Computed values

Crystal, Space group, Case, experiment, Functional, Result
copper indium oxide (CuInO2), "R3m, no. 160", "+1.5% uniaxial deformation along [11-20], cell otherwise fixed", -, PET-OMAD-S (machine-learned potential), "energy relative to the unstrained cell 1.316 meV/atom; uniaxial stress, positive in tension 2.158 GPa"
Sn3Pb3S5Se, "Cm, no. 8", (001) in-plane biaxial strain of -4.5%, -, PBEsol, "mean in-plane stress, positive in tension -3.380 GPa"
hcp aluminium, -, -, Al (Fm-3m): volume 16.41 Å³/atom (diffraction), r2SCAN+D3(BJ), volume 16 Å³ per atom
PbSnSi6, "P-42m, no. 111", -, -, PBEsol, volume 24 Å³ per atom
Zr2LaKSe6, "P4/mmm, no. 123", pressure: 1.5 GPa, -, PBEsol, change in volume -2.222 %
anti-La2O3-type Mg3Sb2, -, -, -, GW (G0W0 from PBE), calculated smallest direct gap 1.672 eV
ordered PbS0.5Se0.5, "P4/mmm, no. 123", -, -, r2SCAN, lattice constant a 4.300 Å; lattice constant c 6.078 Å; density 7.763 g/cm³; mean distance to the nearest neighbour 3.039 Å
wurtzite zinc monosulfide, "P6_3mc, no. 186", initially wurtzite, "band gap 3.91 eV (2H, 2 K, gap at Gamma)", PBE, calculated smallest direct gap 2.284 eV